- VSiC2 [P6_3mc]: DFT (PBEsol) volume 10.8 Å³ per atom
- FeHg2F6 [P-3m1]: PBE+U volume 16.6 Å³ per atom
- ordered Sr0.5Ca0.5F2 [P4/mmm]: PET-MAD-S 1.6 (machine-learned potential) volume 14.8 Å³ per atom
- O3-type sodium chromium disulfide, -2% biaxial strain in the (0001) plane: DFT (PBEsol) volume 16.9 Å³ per atom; vs expt.: unstrained NaCrS2 (R-3m): volume 17.77 Å³/atom (300 K, diffraction)
- δ-titanium mononitride: WC volume 9.4 Å³ per atom; vs expt.: volume 9.51 Å³/atom (diffraction)
- ordered In0.5Sc0.5N [P3m1]: DFT (PBE) volume 15.2 Å³ per atom
- PbSi3C2Ge2 [Amm2]: PET-OMat-S (machine-learned potential) volume 17.9 Å³ per atom
- ordered Mg0.75Cd0.25 [Pm-3m], +2.4% uniaxial strain along [001]: CHGNet 0.3.0 (machine-learned potential) volume 22.2 Å³ per atom
- Cs2AuMnCl6 [P-3m1], at 6 GPa: DFT (PBE) volume 24.0 Å³ per atom
- W2S3Se [P3m1], -1% biaxial strain in the (0001) plane: PBE+D3(BJ) volume 17.7 Å³ per atom
- orthorhombic germanium monosulfide [Pnma]: DFT-LDA volume 18.9 Å³ per atom; vs expt.: volume 20.54 Å³/atom (diffraction)
- Sn2ZnO3 [P4/nmm], at 2 GPa: PBE+D3(BJ) volume 16.4 Å³ per atom
- NbTi3Si2Ge2 [Pm], +1.5% biaxial strain in the (001) plane: PET-MAD-S 1.6 (machine-learned potential) volume 16.0 Å³ per atom
- CdSiNSb [P3m1], +1.5% uniaxial strain along [1-100]: DFT (PBE) volume 21.9 Å³ per atom
- ordered WSe0.5Te1.5 [P-3m1], at 2 GPa: SevenNet-0+D3(BJ) (machine-learned potential) volume 22.6 Å³ per atom
- Pb2NiMoO6 [Fm-3m]: DFT (PBEsol) volume 12.1 Å³ per atom
- RuCuAl4 [Cmmm], -0.5% biaxial strain in the (100) plane: DFT (PBEsol) volume 13.8 Å³ per atom
- MnFe5Ni6 [P4/mmm], -3% biaxial strain in the (001) plane: DFT (PBEsol) volume 10.4 Å³ per atom
- LiTaF3 [P6_3/mmc]: PET-OMat-S (machine-learned potential) volume 18.0 Å³ per atom
- Ruddlesden-Popper Sr3Mo2O7 [I4/mmm]: PET-OMat-S (machine-learned potential) volume 14.3 Å³ per atom
- ordered Ga0.75Al0.25P0.75As0.25 [Cm]: GFN1-xTB (tight binding) volume 22.4 Å³ per atom
- La2TiScO6 [P4/mmm]: MACE-MPA-0 (machine-learned potential) volume 12.9 Å³ per atom
- CsPbBr2Cl [P4/mmm], +0.8% biaxial strain in the (100) plane: DFT (PBEsol) volume 39.5 Å³ per atom
- NiPt [Pm-3m]: DFT (PBE) volume 13.3 Å³ per atom
- InGaAlSb3 [P3m1], +2.4% uniaxial strain along [11-20]: MACE-MPA-0 (machine-learned potential) volume 32.2 Å³ per atom
- Pt [Fm-3m]: DFT (PBEsol) volume 15.0 Å³ per atom; vs expt.: volume 15.09 Å³/atom (diffraction)
- PtPd2IrSi4 [Pm]: DFT (PBEsol) volume 14.5 Å³ per atom
- TiMoN2 [P-3m1], at 15 GPa: PET-MAD-S 1.6 (machine-learned potential) volume 9.4 Å³ per atom
- Sr2HfRuO6 [C2/m]: MACE-MPA-0 (machine-learned potential) volume 13.3 Å³ per atom
- FeBi2S4 [Pnma], at 3 GPa: DFT (PBEsol) (remark: doubtful) volume 19.1 Å³ per atom
- 2H-indium(III) arsenide: DFT (PBEsol) volume 28.1 Å³ per atom; vs expt.: InAs (F-43m): volume 27.79 Å³/atom (diffraction)
- LaLiOS [P4/nmm]: DFT (PBEsol) volume 17.1 Å³ per atom